Formula  Space group  Case  Functional  Result  experimental value
MgAs$_2$  I4$_1$22, no. 98  Zn$_{As}$ defect  the study of a defect (r²SCAN, along one configuration coordinate)  full width at half maximum of the defect emission at 300 K 0.39 eV; Huang–Rhys parameter S of the defect center 31.0  -
CaSn$_3$  Pm$\bar{3}$m, no. 221  -  r²SCAN+rVV10  volume 26.2 Å³/atom  volume 26.49 Å³/atom (diffraction)
Sn$_3$As$_2$Te$_6$  R$\bar{3}$m, no. 166  -  r²SCAN+rVV10  ΔH$_f$ -0.13 eV/atom  -
V$_8$GaC$_4$  P6$_3$/mmc, no. 194  neutral Va$_{C}$ defect, C-rich limit  DFT (r2SCAN)  formation energy 2.83 eV  -
ordered Sr$_{0.75}$Ca$_{0.25}$HfO$_3$  Pm, no. 6  -  an optimally tuned hybrid (PBE-based, with a spin-orbit correction)  calculated energy difference ΔE$_g$ between the smallest direct and fundamental band gaps using the optimally tuned (OT) hybrid 0.00 eV  -
Ta3Ru4Cu  Im-3m  (110) surface  DFT (r2SCAN)  surface energy 2.63 J/m^2  -
MgMoN$_2$  P6$_3$/mmc, no. 194  -  an optimally tuned hybrid (PBE-based, with a spin-orbit correction)  calculated energy difference ΔE$_g$ between the smallest direct and fundamental band gaps using the optimally tuned (OT) hybrid 0.91 eV  -
Ni$_2$PtGa  P4/mmm, no. 123  (111)-oriented surface  DFT (r2SCAN)  vacuum work function 4.87 eV  -